{"formula": "trigonal PtGe", "sg": "No. 164", "case": "constrained to the SnGe lattice", "xc": "DFT-r2SCAN", "average nearest-neighbour interatomic distance [Å]": 2.469, "average Pt-site bond length (4 nearest neighbors) [Å]": 2.499}
{"formula": "orthorhombic PbCl2", "sg": "No. 64", "xc": "GW (G0W0 from PBE)", "theoretical band gap Eg [eV]": 4.47, "measured": "PbCl2 (Pnma): band gap 4.86 eV (probably a direct gap, at an unstated temperature, from optical spectra, on microcrystals embedded in NaCl)"}
{"formula": "Y3Sc2In3N8", "sg": "Cm", "case": "+3% biaxial strain in the (010) plane", "xc": "DFT-r2SCAN", "mean in-plane stress σ∥ (positive = tensile) [GPa]": 10.60}
{"formula": "body-centered cubic Ni", "xc": "DFT-PBE", "volume per atom [Å^3/atom]": 11.0, "measured": "Ni (Fm-3m): volume 10.94 Å³/atom (293 K, diffraction)"}
{"formula": "trigonal HfSSe", "sg": "No. 156", "case": "(0001) in-plane biaxial strain of -1%", "xc": "PBE+D3(BJ)", "volume per atom [Å^3/atom]": 22.5}
{"formula": "orthorhombic VCr3N4", "sg": "No. 47", "xc": "PBE+rVV10L", "remark": "not the ground state; doubtful: it includes the strain energy of another functional's geometry", "E_f [eV per atom]": -0.63}
{"formula": "monoclinic Pb5CdSe6", "sg": "No. 12", "xc": "DFT-PBEsol", "volume per atom [Å^3/atom]": 27.4}
{"formula": "Ta2Si4C5Ge", "sg": "P3m1", "xc": "SevenNet-0 (machine-learned potential)", "remark": "doubtful: it includes the strain energy of another functional's geometry", "E_f [eV per atom]": -0.08}
{"formula": "monoclinic Zr5C3Si2", "sg": "No. 12", "case": "at a pressure of 3 GPa", "xc": "DFT (LDA)", "theoretical band gap Eg [eV]": 0.00}
{"formula": "zinc-blende CdSe", "sg": "F-43m", "xc": "PBE+U", "shear modulus (VRH average) [GPa]": 15.07, "E_Hill [GPa]": 40.69, "elastic modulus C11 [GPa]": 56.87, "elastic modulus C12 [GPa]": 39.49, "elastic modulus C44 [GPa]": 21.79, "measured": "CdSe (F-43m): Young's modulus 53 GPa (film, on GaSb (211)B substrate, nanoindentation); CdSe (P63mc): shear modulus 15.3 GPa"}
{"formula": "hexagonal GaAs", "sg": "No. 194", "xc": "GFN1-xTB (tight binding)", "shear modulus (VRH average) [GPa]": 15.98, "E_Hill [GPa]": 44.34, "energy difference ΔE with respect to the zincblende phase [meV atom⁻¹]": 258.1, "measured": "GaAs (phase not stated): shear modulus 46.6 GPa (isotropic average); GaAs (zincblende, F-43m): Young's modulus 120 GPa"}
{"formula": "rhombohedral Mg2TiGeO6", "sg": "No. 146", "xc": "SevenNet-l3i5+D3(BJ) (machine-learned potential)", "volume per atom [Å^3/atom]": 10.1}